First-principles data

According to DFT (PBEsol), Ba2ZrPbO6 (No. 123) (ε_[001] = -3%, uniaxial) has a CBM effective mass of 0.23 m_e. According to rVV10, NiPS4 (No. 12) has a DOS near EF (about ±0.4 eV) of 0.388 states/eV per atom, a spin polarization around the Fermi energy of 38.51 % and a highest spin moment of any atom of 0.579 Bohr magnetons. According to DFT (PBEsol), tetragonal Ruddlesden-Popper Sr3Hf2O7 (No. 139) has a lattice parameter a of 4.086 Å, a c-axis lattice parameter of 20.78 Å, a mass density of 7.005 g/cm^3, a mean nearest-neighbor separation of 2.176 Å, a shortest Hf–X distance (X in the first shell) of 2.043 Å and a first-shell Hf bond distance (max.) of 2.070 Å. At the DFT (PBE) level, a free-standing 2D crystal of Ga2SSeTe shows a DOS near EF (about ±0.2 eV) of 0.264 states/eV per atom. According to PET-OMat-S (machine-learned potential), HfSn3O8 (No. 6) has an average volume per atom of 14.2 Å3/atom. According to DFT (PBE), HfVO4 (No. 123) (at 6 GPa) has a net magnetic moment μ of 0.17 μB per atom. At the DFT (PBEsol) level, Mg3CdZn2O6 (No. 156) shows a formation energy from the elements of -1.96 eV/atom. Experimentally, unstrained Ba2ZnN2 (I4/mmm) has a = 4.152, c = 13.055 Å (diffraction). At the DFT (PBEsol) level, Ba2ZnN2 (No. 139) (under biaxial strain of -3% in the (100) plane) shows a c-axis lattice parameter of 12.43 Å, a mass density of 5.815 g/cm^3, a mean nearest-neighbor separation of 2.087 Å, a first-shell Ba bond distance (max.) of 2.912 Å and a strain along the (100) plane normal of 2.536 %. At the DFT (PBEsol) level, Ta6MnCoC8 (No. 12) shows a lattice parameter a of 11.99 Å, a unit cell dimension b of 4.399 Å, a c-axis lattice parameter of 6.350 Å, a mass density of 13.33 g/cm^3, a mean nearest-neighbor separation of 1.871 Å and an angle between the a and c axes of the conventional cell of 105.4 deg. At the DFT (PBEsol) level, ordered Sn0.25Si0.75C (No. 215) (ε_[111] = -0.8%, uniaxial) shows an average volume per atom of 11.7 Å3/atom. At the EAM (force field) level, Ag2Cu2Al (No. 160) (under biaxial strain of +0.8% in the (0001) plane) shows an average volume per atom of 15.3 Å3/atom. In the lab, CoSbS (Pmn21) shows a = 3.608, b = 4.873, c = 5.852 Å (diffraction, on the paper's own axes). In the lab, unstrained CoSbS (costibite, Pmn21) shows a density of 6.89 g/cm³ (calculated from cell, X-ray). According to DFT (PBEsol), costibite CoSbS (under biaxial strain of -2% in the (100) plane) has a lattice parameter a of 3.639 Å, a unit cell dimension b of 4.692 Å, a c-axis lattice parameter of 5.640 Å, a mass density of 7.339 g/cm^3, a mean nearest-neighbor separation of 2.280 Å and a shortest Sb–X distance (X in the first shell) of 2.422 Å. At the PBE+U level, Li2CrF6 (No. 136) shows a highest spin moment of any atom of 1.972 Bohr magnetons. According to rigid-ion Morse (force field), SrAl2ZrO6 (No. 155) has an average volume per atom of 10.4 Å3/atom. According to PET-OMat-S (machine-learned potential), TaNbC2 (P-6m2) has an average volume per atom of 13.3 Å3/atom. At the PET-OMat-S (machine-learned potential) level, TiMoCoNi (No. 216) shows a polycrystalline longitudinal elastic wave velocity vl of 5.728 km/s, a polycrystalline shear wave velocity of 2.774 km/s and a Debye temperature from elastic wave velocities of 395.1 K. According to DFT (PBE), Hf3SnO8 (Amm2) has a formation energy from the elements of -3.00 eV/atom. According to PW91, HfNb3N4 (No. 166) (remark: doubtful: it includes the strain energy of another functional's geometry) has a formation energy from the elements of -1.39 eV/atom. According to r2SCAN meta-GGA, a free-standing 2D crystal of Mo3Se2S4 has an ionisation energy of 5.92 eV. At the GW (G₀W₀@PBE) level, InGa2P3 (Cm) (+2.25% uniaxial strain along [100]) shows a calculated band gap of 1.76 eV. According to RPBE, orthorhombic MgSiN2 (under biaxial strain of +2% in the (010) plane) has a CBM effective mass of 0.35 m_e. According to PBE+D3, L12 LiAl3 has an average volume per atom of 15.8 Å3/atom. In experiments on AgZr2 (I4/mmm), the volume is 21.08 Å³/atom (diffraction). According to DFT (PBE), AgZr2 (No. 65) has an average volume per atom of 21.0 Å3/atom. At the DFT (PBEsol) level, IrCu (No. 187) shows a lattice parameter a of 2.654 Å, a c-axis lattice parameter of 4.275 Å, a mass density of 16.29 g/cm^3, a mean nearest-neighbor separation of 2.630 Å, a shortest Cu–X distance (X in the first shell) of 2.630 Å and a first-shell Cu bond distance (max.) of 2.654 Å.